Calculated properties

crystal  space group  system  method  result  experiment
C49 HfSi2  -  (001) slab, slab thickness = 9.1 Å  PBEsol  γ_surf 1.73 J/m2  -
Zn5SeTe4  I-4  -  Stillinger-Weber (force field)  average volume per atom 27.2 Å^3/atom  -
AgAuRe2O8  I-4  -  PBEsol  ΔHf -1.06 eV/atom  -
orthorhombic ordered Hf0.5Ti0.5Si2  No. 38  substitutional zirconium impurity at the hafnium site (ZrHf), substitution level 1/9  PBE  substitution energy E_sub -0.29 eV  -
W3MoS4Te4  Pm  neutral H interstitial, 24-atom cell  r²SCAN+D3(BJ)  maximum host-atom displacement Δr_max 0.249 angstrom  -
trigonal ordered PtSe1.25Te0.75  No. 156  neutral antisite tellurium on the platinum sublattice (TePt) (site 1 of 4), simulation box of 36 atoms  PBE+D3(BJ)  mean radial displacement of the defect's first coordination shell (positive outward) 0.238 angstrom; maximum host-atom displacement Δr_max 0.314 angstrom  -
rhombohedral ZnAg2Li4Ge  No. 160  substitutional aluminum impurity at the germanium site (AlGe), substitution level 1/4  PET-MAD-S 1.6 (machine-learned potential)  substitution energy E_sub 0.41 eV  -
monoclinic ordered Zr0.5Ti0.5O2  No. 11  (010) slab, slab thickness = 5.8 Å  PBEsol  electron affinity χ 3.50 eV  -
hexagonal VFe3Li2O8  No. 186  neutral iron vacancy defect (Va_Fe), simulation box of 28 atoms  PBEsol  density of states within about 0.4 eV of the Fermi energy 0.447 states/eV per atom; electron spin polarization in an energy window around EF -81.91 %; net spin magnetisation per cell 8 Bohr magnetons; maximum atom-resolved spin moment 1.460 Bohr magnetons  -
ZrN  -  (10-10) film, about 8 Å thick, with Hf for the outermost Zr  PBE  mean distance to the closest neighbouring atom 2.234 angstrom; vertical height h between the lowest and highest atoms 6.859 angstrom; separation between a replacement atom and the closest atom in the rest of the thin film 2.189 angstrom  -
1T-FeCl2  No. 164  sheet, thickness 1 layer  rev-vdW-DF2  cleavage energy Ecl 0.24 J/m2  -
ordered Sn0.75Ge0.25Te0.5S0.5Se  -  sheet  LDA  ΔHf -0.17 eV/atom  -
rhombohedral Sn2IrCuIn2  No. 166  -  MACE-MPA-0 (machine-learned potential)  ΔHf -0.10 eV/atom  -
rock-salt ZnO  Fm-3m  -  PBE  average volume per atom 10.1 Å^3/atom  ZnO (P63mc): volume 11.90 Å³/atom (298 K, diffraction)
SnSi5  P-3m1  neutral Si vacancy (site 2 of 5), 36-atom cell  vdW-DF-C09  density of states within about 0.4 eV of the Fermi energy 0.185 states/eV per atom  -
orthorhombic LaCeTe6  No. 38  sheet, thickness 1 layer  LDA  maximum atom-resolved spin moment 0.529 Bohr magnetons  -